DFT results

At the r²SCAN+rVV10 level, orthorhombic CdIn2P2Te [#44] shows a magnetic moment of 0.00 μB per atom.
According to HSE06 with spin-orbit coupling, trigonal LiSbS2 [#164] has an excess of the least direct gap over the band gap by HSE06 with spin-orbit coupling of 0.10 eV and a narrowing of HSE06's band gap by spin-orbit coupling of 0.09 eV.
According to r²SCAN, orthorhombic Mo3N4 [#63] has a volume of 10.7 Å³ per atom.
At the r²SCAN+rVV10 level, orthorhombic La3MoAs5 [#54] shows a density of 6.26 g/cm³, an energy above competing phases of 100 meV/atom, a cohesive energy of 5.00 eV/atom and a states at Fermi level of 0.17 per eV per atom.
At the r²SCAN+U level, monoclinic KNi2O4 [#11] (remark: the magnetic order is undecided) shows a largest atomic moment of 0.94 μB, a magnetisation of 0.13 T and a lead of parallel spins over the best other order of 0.0 meV per magnetic atom.
At the r²SCAN+rVV10 level, the tetragonal Cr3Mn2 (1 0 7) surface [#139] shows a surface energy of 2.57 J/m².
At the r²SCAN level, SiO2 [I-42d] shows a formation energy of -2.93 eV per atom. As measured, SiO2 (P3121) has a formation enthalpy of -910.9 kJ/mol (298 K, Kubaschewski thermochemical tables).
At the r²SCAN+DMFT at 600 K level, orthorhombic MgVSe2 [#51] (double counting: following, bands: r2scan, kelvin: 600) shows a share of one kind of magnetic ion in the states at the poorer edge of the gap by DMFT of 85 %.